AsBr₆Cs₂Li [P4/mmm] by revPBE+D3(BJ) => electronic density of states near the Fermi level (within about 0.2 eV) 0.245 states/eV per atom
Pb2ZrTiO6 [P4mm] by PBEsol => lattice parameter along the a axis 5.628 Å, unit-cell parameter c 4.271 Å, ρ 7.971 g/cc, average nearest-neighbor distance ⟨dNN⟩ 2.035 Å
Cd₂Ge₂S₃Te [Pmmm] by LAK => electronic density of states near the Fermi level (within about 0.2 eV) 0.091 states/eV per atom
ordered Sn₀.₂Si₀.₈C [R3m], -1% biaxial strain in the (10-10) plane by LDA => mean atomic volume 11.1 Å³ per atom
CNTiW [P3m1], -1% uniaxial strain along [0001] by PET-OMat-S (machine-learned potential) => mean atomic volume 10.2 Å³ per atom
Cs4InNbBr12 [R-3m], -0.8% uniaxial strain along [11-20] by PBEsol (remark: doubtful) => me* 2.44 m₀
AgLaOS [I-4m2] by SevenNet-l3i5 (machine-learned potential) => mean atomic volume 20.5 Å³ per atom [experiment: AgLaOS (P4/nmm): volume 18.53 Å³/atom (diffraction)]
AlN₃ScY [P3m1] by PBE (remark: doubtful: it includes the strain energy of another functional's geometry) => ΔHf -1.47 eV/atom
LuScTa2O8 [P2] by HSE06 => calculated VBM–CBM gap 5.70 eV
ordered In₀.₅Ga₀.₅S, freestanding sheet by LDA => softest optical mode frequency at q = 0 (negative if unstable) 54.39 cm⁻¹
MoS₈Sn₃ [R-3m], +1.2% biaxial strain in the (0001) plane by PW91 => calculated VBM–CBM gap 0.00 eV
C₄Hf₅Nb [P-3m1] by PBEsol (remark: doubtful: the k-mesh, or the interpolation on it, may be too coarse) => electronic density of states near the Fermi level (within about 0.2 eV) 0.325 states/eV per atom
IrNiRu₂Si₈ [P2/m], -1% biaxial strain in the (001) plane by r2SCAN => mean atomic volume 14.4 Å³ per atom
MoS₂Te₂W [P-6m2], +1.6% biaxial strain in the (10-10) plane by LDA => calculated VBM–CBM gap 0.00 eV
NaCl-type GaN by HSE06 => calculated VBM–CBM gap 1.89 eV [experiment: GaN (hexagonal, P63mc): band gap 3.4 eV]
HfSi₄Ta [F222] by PET-OMAD-S (machine-learned potential) => ΔHf -0.59 eV/atom
Ni₃Pd₄ [R-3m], spins ferromagnetic by PBEsol => electronic density of states near the Fermi level (within about 0.4 eV) 1.473 states/eV per atom, spin polarisation in the vicinity of the Fermi level -52.95 %, highest spin magnetic moment among all atomic sites 0.871 μ_B
tetragonal K2SnBr6 [P4/mnc], +2.4% biaxial strain in the (001) plane by PBE => mean atomic volume 36.4 Å³ per atom
InGaS3 [R32], +1.6% biaxial strain in the (0001) plane by PBEsol => mean atomic volume 20.3 Å³ per atom
Hf₂O₈SiTi [I-4m2], +2.4% shear strain between [110] and [001] by PBEsol => softest optical mode frequency at q = 0 (negative if unstable) 111.2 cm⁻¹, mean high-frequency relative permittivity 4.509, isotropically averaged refractive index n(λ → ∞) 2.123
PbRe₂ [I4/mmm] by PBE => mean atomic volume 19.3 Å³ per atom
cubic perovskite YAlO3 [Pm-3m] by PBEsol => ΔHf -3.28 eV/atom [experiment: YAlO3 (perovskite, Pnma): formation enthalpy -1813.4 kJ/mol (298 K)]
HfSc3N4 [Pm-3m] by PBE (remark: without LO-TO splitting) => top zone-centre optical mode 525 cm⁻¹
SrLa [Pm-3m] by PBEsol => ρ 4.482 g/cc, average nearest-neighbor distance ⟨dNN⟩ 3.792 Å, lattice parameter along the a axis 4.378 Å, d_min(La–any atom) 3.792 Å
CdPbO2, sheet, +2% biaxial strain in its plane by PBE+D3 => me* 0.74 m₀
B₄CrMo₂Ti [Amm2], +2% biaxial strain in the (100) plane by PBE => lattice parameter along the a axis 6.022 Å, unit cell dimension b 3.181 Å, unit-cell parameter c 8.499 Å, ρ 6.834 g/cc, average nearest-neighbor distance ⟨dNN⟩ 2.051 Å, shortest bond length from Mo to its first coordination sphere 2.300 Å
wurtzite GaSb, started as Cmc21 by PET-MAD-S 1.6 (machine-learned potential) => ΔHf -0.23 eV/atom [experiment: GaSb (F-43m): formation enthalpy -43.9 kJ/mol (298 K)]
Al₄AsGa₄N₇ [Pm] by PBE => lattice parameter along the a axis 5.689 Å, unit cell dimension b 3.245 Å, unit-cell parameter c 10.97 Å, ρ 4.659 g/cc, average nearest-neighbor distance ⟨dNN⟩ 1.960 Å, lattice parameter β (conventional cell) 99.72 deg
Cd2SSe [P3m1] by PBE => mean atomic volume 28.0 Å³ per atom
TiNb3Rh6Al2 [P-3m1] by PET-OMat-S (machine-learned potential) => bulk modulus B0 190 GPa
C₂PV [P6₃mc] by PBE+D3(BJ) => ΔHf 0.29 eV/atom
BiLi₆Sb [R-3m], -0.5% biaxial strain in the (0001) plane by SCAN => me* 0.34 m₀